## C54 TiSi2, (001) surface, film thickness 6.4 Å
MS2 results
work function: 3.8 eV
measured: TiSi2 (Fddd): work function = 4 eV

## CoNi (#166), (11-20) surface, film thickness 7.3 Å
LDA results
work function: 4.5 eV

## Ag4ClI3 (#156), neutral Cl-on-I antisite defect (site 2 of 3), 32-atom supercell, referenced to the pure elements
LDA results
remark: doubtful: it includes the strain energy of another functional's geometry
defect formation energy: -0.1 eV

## FeSb3 (Im-3), Ge substituting for Sb, 1 in 24
PBE results
density of states within about 0.4 eV of the Fermi level: 0.714 states/eV per atom
spin polarisation near the Fermi level: -59.12 %
net spin moment of the cell: 6.582 μB
largest spin moment on one atom: 1.096 μB

## ZrTiO4 (#11), (010) surface, film thickness 5.8 Å
HSEsol results
electron affinity: 3.0 eV

## CsCl-type CsAu (#221)
PET-MAD-S 1.6 (machine-learned potential) results
volume: 39 Å³ per atom
measured: volume = 38.60 Å³/atom (293 K, diffraction)

## NbMoS4 (Cm), sheet, 3 layers
PBE+D3(BJ) results
theoretical band gap: 0.0 eV

## ZrB2, (11-20) slab, t ≈ 9 Å, outermost Zr atoms replaced with Ti
r2SCAN+rVV10 results
density of states within about 0.2 eV of the Fermi level: 0.436 states/eV per atom

## CdZnCl4 (C2/m), sheet, 1 layer
optB88-vdW results
theoretical smallest direct gap: 3.981 eV

## Ti2ZrSSe5 (P3m1), neutral S-on-Se antisite (site 4 of 5), 36-atom cell, from the pure elements
PET-OMat-S (machine-learned potential) results
remark: doubtful: it includes the strain energy of another functional's geometry
defect formation energy: -0.3 eV

## W2Ag (#164), (11-20) surface, film thickness 9.3 Å
r2SCAN results
remark: doubtful: it includes the strain energy of another functional's geometry
surface energy: 2.4 J/m²

## RbLuSe2 (#166), (11-20) surface, film thickness 8.3 Å
PBEsol results
theoretical band gap: 2.1 eV

## HfZrNb2N4 (#25)
PET-MAD-S 1.6 (machine-learned potential) results
volume: 11 Å³ per atom

## rhombohedral Sb2Se3
rev-vdW-DF2 results
remark: doubtful: it includes the strain energy of another functional's geometry
energy of formation: -0.3 eV per atom
measured: Sb2Se3 (Pnma): formation enthalpy = -127.9 kJ/mol (powder, 298.15 K, direct-synthesis block calorimetry)

## Ge3Si3N8 (R-3m), neutral Ge-on-Si antisite (6-fold site), 28-atom cell, from the pure elements
PBE+D3(BJ) results
remark: doubtful: it includes the strain energy of another functional's geometry
defect formation energy: 2.6 eV

## Cd2HgS2Se (#8)
LDA results
volume: 25 Å³ per atom